DFT results

r²SCAN run on MoW2N3 (Amm2) finished: volume per atom = 10.2 Å3/atom
DFT-LDA run on HfSTe (P-6m2) finished: density of states within about 0.2 eV of the Fermi energy = 0.521 states/eV per atom
PBE+D3(BJ) run on ReW2TaS8 (P-6m2) finished: magnetic moment per atom = 0.05 Bohr magnetons per atom
TPSS run on TaNbAl6 (P4/mmm), +1% biaxial strain in the (001) plane finished: density of states within about 0.2 eV of the Fermi energy = 0.133 states/eV per atom
DFT-LDA run on NbCrS4 (P-6m2) (remark: doubtful; without LO-TO splitting) finished: ω_max(Γ) = 463 cm-1
GFN1-xTB (tight binding) run on SbB3N4 (Imm2) finished: density of states within about 0.2 eV of the Fermi energy = 0.395 states/eV per atom
MACE-MPA-0 (machine-learned potential) run on K2SbNbO6 (Pmm2) finished: E_f = -2.13 eV/atom
GGA-PBE run on Ga5AlP6 (P3m1), on the lattice of Ga5AlAs6 finished: average nearest-neighbor distance = 2.485 Å, P-site bond length averaged over the 4 nearest neighbours = 2.488 Å
SevenNet-l3i5 (machine-learned potential) run on KLuSn2O6 (Amm2) (remark: without LO-TO splitting) finished: ω_max(Γ) = 705 cm-1
PET-OMAD-S (machine-learned potential) run on WNb2TaP4 (R3m) finished: G_H = 56.14 GPa, VRH Young's modulus = 152.3 GPa, elastic stiffness coefficient c11 = 244.3 GPa, elastic stiffness coefficient c12 = 176.6 GPa, elastic stiffness coefficient c13 = 121.2 GPa, elastic stiffness coefficient c33 = 271.1 GPa
DFT-LDA run on B2 AlRh (Pm-3m) finished: computed bandgap energy = 0.00 eV
mBJ run on K2NaAlF6 (Fm-3m) finished: computed direct band gap = 11.16 eV
GGA-PBE run on 3C-SiC finished: volume per atom = 10.5 Å3/atom [measured: volume 10.35 Å³/atom (diffraction)]
r²SCAN run on GeSi3C3Sn (Cm), +0.5% (100) biaxial strain finished: density of states within about 0.2 eV of the Fermi energy = 0.076 states/eV per atom, E_strain = 0.748 meV atom⁻¹, average in-plane normal stress (+ tensile, − compressive) = 1.847 GPa
GFN1-xTB (tight binding) run on WMoS2Se2 (P3m1) (remark: doubtful: it relaxed to a cell whose proportions differ from the given one's by over 8%) finished: volume per atom = 18.1 Å3/atom
GGA-PBE run on Cu2InGaO4 (Pmma), +1.5% uniaxial strain along [001] finished: computed direct band gap = 0.410 eV
PET-MAD-S 1.6 (machine-learned potential) run on Ga3InN2As2 (Pm), +1.5% (001) biaxial strain finished: E_strain = 4.703 meV atom⁻¹, average in-plane normal stress (+ tensile, − compressive) = 2.771 GPa
r²SCAN run on pyrite-type PdSe2 finished: density of states within about 0.4 eV of the Fermi energy = 0.546 states/eV per atom
DFT-LDA run on GaSe, two-dimensional structure (remark: doubtful) finished: orientationally averaged effective hole mass (harmonic average) = 3.098 m_0
GGA-PBE run on double perovskite NbScBa2O6 (Fm-3m) (remark: without LO-TO splitting) finished: ω_max(Γ) = 760 cm-1
GGA-PBE run on Zr3Si3N8 (R3) finished: E_f = -1.09 eV/atom
PET-OMAD-S (machine-learned potential) run on WSe3 (P21/c) finished: lowest optical phonon frequency at Γ (imaginary shown as negative) = 29.15 cm-1
GGA-PBEsol run on Pt2MoSi3 (Pmc21) finished: a = 3.487 Å, lattice parameter b = 9.137 Å, c = 5.463 Å, volumetric mass density = 10.88 g/cm^3, average nearest-neighbor distance = 2.432 Å, shortest center-to-vertex distance in the Mo coordination polyhedron = 2.517 Å [measured: a = 3.484, b = 9.151, c = 5.482 Å (293 K, diffraction, on the paper's own axes)]
PET-OMat-S (machine-learned potential) run on Ir2Al9 (P21/c), -2.4% uniaxial strain along [001] finished: E_strain = 5.258 meV atom⁻¹, uniaxial stress (tension positive) = -4.323 GPa